Simulation summary

With DFT (PBEsol), we obtain for B20 OsSi a cell volume per atom of 13.3 Å³/atom. Experimentally, it has a volume of 13.22 Å³/atom (diffraction).
Calculations on chalcopyrite CuAlSe2(110) surface (3.9 Å slab) with PBE+D3(BJ) yield a VBM depth below vacuum of 5.86 eV.
Calculations on a substitutional C impurity at the N site (C(N)) (next to 1 Al and 4 Sc) in trigonal ScAl2N3 (space group #164) (1 out of 18) with HSE03 (remark: doubtful) yield a total magnetic moment per cell of 1 Bohr magnetons.
With GW (G₀W₀@PBE), we obtain for triclinic Mo3Se2S4 (space group #1) a computed bandgap energy of 1.08 eV.
With DFT-LDA, we obtain for tetragonal GeSn2N4 (space group #122) a hole effective mass (harmonic mean over directions) of 1.512 m_0.
With DFT (PBE), we obtain for a (110) film of TiAl (≈10-Å-thick layer, film plane {100} in the underlying cubic frame, outermost Al exchanged for Ge) an average nearest-neighbour interatomic distance of 2.804 Å, a geometric thickness (center to center of the outermost atoms) of 7.947 Å and a nearest-neighbour distance from a substitution site to the rest of the slab of 2.793 Å.
Calculations on a substitutional O impurity at the C site (O(C)) (site 1 of 2) in trigonal Ta6C2N (space group #149) (1 out of 6) with SevenNet-0 (machine-learned potential) yield a substitution energy of -0.30 eV.
Calculations on a neutral missing Ba atom (v(Ba)) in rhombohedral BaTiO3 (space group #160) (biaxially strained by +1.2% in the (0001) plane, cell of 35 atoms) with DFT (PBE) yield a total magnetic moment per cell of 1.938 Bohr magnetons and a max. atomic spin moment m_s of 0.116 Bohr magnetons.
With BLYP, we obtain for a neutral missing Se atom (v(Se)) (site 3 of 3) in trigonal ordered CdS0.5Se0.5 (space group #156) (36-atom supercell, referenced to the pure elements) (remark: doubtful: it includes the strain energy of another functional's geometry) a formation energy of 1.69 eV.
Calculations on a (001) film of Nb (thickness ≈ 12 Å, Fe substituted for the outermost Nb) with r2SCAN+rVV10 yield an electronic density of states near the Fermi level (within about 0.2 eV) of 1.028 states/eV per atom, a near-E_F spin polarization of 9.79 % and a max. atomic spin moment m_s of 2.877 Bohr magnetons.
Calculations on a neutral missing As atom (v(As)) (site 2 of 4) in rhombohedral ordered Ga0.2Al0.8P0.2As0.8 (space group #160) (40-atom supercell, referenced to the pure elements) with PET-OMat-S (machine-learned potential) yield a formation energy of 3.02 eV.
With DFT (PBE), we obtain for monoclinic GaB2N2As(010) surface (space group #8) (9.1 Å slab) (remark: doubtful: the cells may differ in a second way, such as a distortion that only some of them made, so their differences needn't come from the stated change) a VBM depth below vacuum of 5.05 eV.
With DFT (PBEsol), we obtain for Nb2SC MAX phase(11-20) surface (space group #194) (6.5 Å slab) an E_vac − E_F of 4.10 eV.
With rev-vdW-DF2, we obtain for GeBi2Sb2Te7 (space group P-3m1) a cell length a of 4.348 Å and a cell parameter along the c axis of 23.77 Å.
With PW91, we obtain for orthorhombic FeCoAs2 (space group #31) (remark: doubtful) an electronic density of states near the Fermi level (within about 0.2 eV) of 0.350 states/eV per atom.
Calculations on a substitutional Sn impurity at the As site (Sn(As)) (site 1 of 2) in orthorhombic Na2LiGaAs2 (space group #64) (1 out of 8) with HSE06 hybrid DFT (remark: doubtful: a missing or small moment may come from starting with too little spin, or none) yield a computed maximum bandgap in the neighbourhood of the Fermi energy of 0.818 eV, a computed E_gap (HOMO-LUMO) of 0.000 eV, a total magnetic moment per cell of 0.000 Bohr magnetons and a max. atomic spin moment m_s of 0.000 Bohr magnetons.